Calculated properties

Q: What does DD-r2SCANH with spin-orbit coupling give for Na$_{5}$Tl$_{2}$Cl$_{7}$ in #65?
A: The calculated band-gap energy is 3.86 eV.

Task: estimate the r²SCAN result for CsCl-type CeTl.
Answer: average volume per atom 30.0 Å^3/atom

Q: What does r²SCAN give for Fe$_{2}$MnSn in #63?
A: The calculated band-gap energy is 0.00 eV.

Task: estimate the PBEsol result for MgCd$_{2}$Bi$_{2}$ in #15.
Answer: density ρ 8.11 g cm⁻³ and Fermi-level density of states 0.24 per eV per atom

Task: estimate the PBEsol result for Cu$_{2}$VO$_{3}$(PO$_{4}$) in #8.
Answer: largest atom-resolved magnetic moment 0.56 μB, volume magnetization μ$_{0M}$ 0.00 T and FM stabilisation energy against the most favourable competing order -17 meV per magnetic atom

Task: estimate the HSE06 result for Na2AgSb in F-43m.
Answer: calculated direct gap E$_{g}$^dir 0.29 eV

Q: What does PBE give for Ce$_{3}$Ni$_{2}$B$_{2}$N$_{3}$ in #139?
A: The average volume per atom is 13.0 Å^3/atom.
Experimentally, it has a volume of 13.01 Å³/atom (diffraction).

Task: estimate the r²SCAN result for ordered Hf$_{0.5}$Ti$_{0.5}$B$_{2}$ in #191.
Answer: calculated band-gap energy 0.00 eV